Computed values

Within HSE12s, Ba3Mg6Pt3Ag2Au (Fmm2, #42) (-3% biaxial strain parallel to (010)) is found to have a calculated band gap of 0.0 eV.
Ag3Cu3Pt (Cmcm, #63) (+1% biaxial strain parallel to (100)) was studied in EAM (force field), where its volume equals 14 Å³ per atom.
Within r2SCAN meta-GGA, NaRhSe2 (R-3m) is found to have a mean electron effective mass of 0.31 electron masses.
In2GaAs3 (P-4m2, #115) was studied in vdW-DF3-opt2, where its volume equals 27 Å³ per atom.
SrCaNI (P-3m1, #164) was studied in DFT (PBEsol) (remark: doubtful), where its hole mass (harmonic mean over directions) equals 3.941 m_e.
LiSeAsS (Cm, #8) (-1% biaxial strain parallel to (100)) was studied in DFT (PBEsol), where its calculated smallest direct gap equals 0.480 eV.
Fe2Pt (P-3m1, #164) (pressure: 10 GPa) was studied in PBEsol+DMFT, where its largest lasting moment of a d shell in the paramagnet equals 2.447 μB and its largest instantaneous moment of a d shell equals 2.691 μB.
Within MACE-MPA-0+D3(BJ) (machine-learned potential), Mg2CdZnO4 (Pm, #6) (uniaxial strain ∥ [100]: +0.8%) is found to have an energy relative to the unstrained cell of 0.279 meV/atom and a uniaxial stress, positive in tension of 0.872 GPa.
Within HSE06 hybrid DFT, WPd12 (Im-3, #204) is found to have a calculated band gap of 0.0 eV.
LiVS2 (lithium vanadium disulfide) (C2/m, #12) was studied in LAK, where its density of states within about 0.4 eV of the Fermi level equals 0.346 states/eV per atom and its largest spin moment on one atom equals 1.656 μB.
Within r2SCAN meta-GGA, RuMo4Ni (P3m1, #156) (pressure: 5 GPa) is found to have a volume of 14 Å³ per atom.
Within HSE06 hybrid DFT, Tl4C2SeS5 (C2) is found to have a calculated smallest direct gap of 2.567 eV.
Within revM06, HgN3 (mercurous azide) (P21/c, #14) is found to have a calculated band gap of 4.7 eV.
Within AM05, hexagonal lithium peroxide (+1.5% [1-100] uniaxial strain, lateral dimensions fixed) is found to have a calculated band gap of 2.3 eV. When unstrained LiO (P63/mmc) is measured, the optical gap is 3.0 eV (powder, 295 K, UV/Vis diffuse reflectance).
Within PET-OMat-S (machine-learned potential), Li2Ni3As (R-3m, #166) (remark: without LO-TO splitting) is found to have a highest zone-center phonon frequency of 378 cm⁻¹.
Within HSE06 hybrid DFT, Fe4IrMnSi2 (P-4m2, #115) is found to have a net magnetic moment of 1.6 μB per atom.
SrCaS2O8 (R-3, #148) (uniaxial strain ∥ [0001]: -1.6%) was studied in WC, where its hole mass (harmonic mean over directions) equals 2.938 m_e.
Y4ScP5 (I4/m, #87) was studied in DFT (PBEsol), where its formation energy equals -1.6 eV per atom.
Within HSE06+D3(BJ), NbSn4S6Se4 (P3m1) (+2.4% shear strain between [11-20] and [1-100]) is found to have a calculated band gap of 0.0 eV.
AuAg (I41/amd) (started as I41/amd) was studied in DFT (PBEsol), where its elastic constant C13 equals 135.8 GPa, its elastic constant C33 equals 170.0 GPa, its elastic constant C44 equals 53.19 GPa, its Poisson's ratio (Hill average) equals 0.392, its longitudinal speed of sound in a polycrystal equals 3.560 km/s and its transverse speed of sound in a polycrystal equals 1.502 km/s.
Within MACE-MPA-0 (machine-learned potential), V2MoTiN4 (P-6m2, #187) (at the lattice parameters of V2MoCrN4) is found to have a bulk modulus of 425 GPa.
wurtz-kesterite Ag2ZnSiS4 (uniaxial strain ∥ [010]: +3%) was studied in DFT (PBEsol), where its volume equals 20 Å³ per atom.
Within MACE-MPA-0 (machine-learned potential), NbGe2 (I4/mmm) (-1.5% biaxial strain in the (001) plane) is found to have an energy relative to the unstrained cell of 6.840 meV/atom and a mean in-plane stress, positive in tension of -4.514 GPa.
Within DFT (PBEsol), Cu2SiS2Se (Imm2) (remark: doubtful: the gap is so narrow that the bands may be inverted) is found to have a hole mass (harmonic mean over directions) of 0.245 m_e.
Within rigid-ion Morse (force field), Ge2TiSiO8 (Pmmm, #47) is found to have a shear modulus (Hill average) of 147.7 GPa, a Young's modulus (Hill average) of 375.7 GPa, a Poisson's ratio (Hill average) of 0.272, a longitudinal speed of sound in a polycrystal of 9.571 km/s, a transverse speed of sound in a polycrystal of 5.356 km/s and an elastic Debye temperature of 841.4 K.
Within PET-MAD-S 1.6 (machine-learned potential), Ti2Nb2C3 (C2/m, #12) is found to have a volume of 12 Å³ per atom.
Mn4FeCoAl6 (Amm2, #38) was studied in DFT (PBEsol), where its net magnetic moment equals 0.7 μB per atom.
Within DFT (PBEsol), α-molybdenum diboride (P6/mmm, #191) is found to have a volume of 9 Å³ per atom. Experiment gives it a volume of 8.27 Å³/atom (diffraction).
Within PBEsol+SOC, MnPd (P4/mmm, #123) (+3% equibiaxial strain in (001), other strain components zero) (remark: not the ground state) is found to have a net magnetic moment of 2.2 μB per atom.
Within r2SCAN meta-GGA, NbSn (I4/mmm, #139) (+1.6% [001] uniaxial strain, lateral dimensions fixed) is found to have a mean distance to the nearest neighbour of 2.889 Å, a shortest distance from Sn to its first shell of neighbours of 2.930 Å and a longest distance from Sn to its first shell of neighbours of 3.067 Å.
NbCu6Al5 (Cmmm, #65) was studied in r2SCAN+rVV10+SOC, where its volume equals 13 Å³ per atom.
Within r2SCAN+rVV10, CaRuPb2O6 (R3, #146) (ordered, space group R3, 43% unlike pairs) is found to have a density of states within about 0.4 eV of the Fermi level of 0.175 states/eV per atom, a spin polarisation near the Fermi level of 56.96 % and a largest spin moment on one atom of 1.459 μB.